According to r²SCAN, tetragonal copper sulfide CuS2 (P4_2/mnm, tetragonal) has a mean atomic volume of 20.4 Å^3/atom. Measurements on CuS2 (P21) find a volume of 15.46 Å³/atom (293 K, diffraction).
At the PBE level, rhombohedral ErPt2Al intermetallic (R-3m, rhombohedral) shows a mean atomic volume of 17.9 Å^3/atom.